Calculated properties

tetragonal GaHf2Sb3 in P-4m2 / r2SCAN / atomic volume 22.1 Å^3/atom
rhombohedral Ba4As2HBr in R-3m, +3% biaxial strain in the (0001) plane, other dimensions held / DSH / computed E_gap 2.69 eV
monoclinic Zn2Pt3PdSc4 in Cm / r2SCAN / calculated density 9.247 g/cm3 / mean nearest-neighbour (NN) spacing 2.628 Å / a-axis lattice constant 6.978 Å / lattice parameter b 7.670 Å / c-axis length 6.977 Å / lattice parameter β (conventional cell) 105.4 °
orthorhombic ordered Cs0.5Rb0.5Te in Pmc21, -2% biaxial strain in the (001) plane / HSE06 / computed direct band gap 1.744 eV
rhombohedral AlGa2BP4 in R3m / r2SCAN (remark: without LO-TO splitting) / ω_max(Γ) 725 cm⁻¹
trigonal Ti2Hf3SSe9 in P3m1 / HSE06 / computed E_gap 0.55 eV
Sc4C2SbAs in P-6m2 / MS-PBEl / formation energy -0.85 eV/atom
half-Heusler IrTiSb, -1.2% uniaxial strain along [110] / AM05 / computed direct band gap 1.679 eV; vs experimental value: unstrained IrTiSb (F-43m): smallest direct gap = 2.4 eV (powder, diffuse reflectance)
cubic Pd3Cr in Pm-3m, on the lattice of CrRh3 / PET-OMat-S (machine-learned potential) (remark: without LO-TO splitting) / ω_max(Γ) 260 cm⁻¹
triclinic ordered Zn0.25Cd0.75Sb2 in P1 / PET-OMat-S (machine-learned potential) / atomic volume 36.2 Å^3/atom
orthorhombic AgCuY2Sr2Se6 in Amm2 / HSE06 / calculated density 5.486 g/cm3 / mean nearest-neighbour (NN) spacing 2.688 Å / a-axis lattice constant 10.66 Å / lattice parameter b 4.135 Å / c-axis length 13.71 Å / mean Cu-site bond distance (CN = 4) 2.485 Å
L10 ZnPd / PBEsol / ρλ product along [001] 14.34 10⁻¹⁶ Ω m²
CaYAgIn in F-43m / r²SCAN+rVV10 / near-Fermi-level density of states (DOS, window half-width ≈ 0.2 eV) 0.484 states/eV per atom / mean carrier speed at the Fermi energy 5.992 10⁵ m/s / ħω_p (directional average) 4.502 eV / ρ0λ averaged over transport directions 14.90 10⁻¹⁶ Ω m²
ZnSiN2 in I-42d, at 5 GPa / evGW0@PBEsol / computed direct band gap 4.892 eV
CuPt-ordered In0.5Al0.5P in R3m, at 6 GPa / r2SCAN / atomic volume 21.5 Å^3/atom
CaSnO3 in Cmcm / r2SCAN / calculated density 5.602 g/cm3 / mean nearest-neighbour (NN) spacing 2.130 Å / a-axis lattice constant 3.131 Å / lattice parameter b 10.38 Å / c-axis length 7.547 Å / mean Sn–neighbor distance (6 nearest neighbors) 2.091 Å; vs experimental value: CaSnO3 (perovskite type, Pnma): density = 5.572 g/cm³ (X-ray cell volume)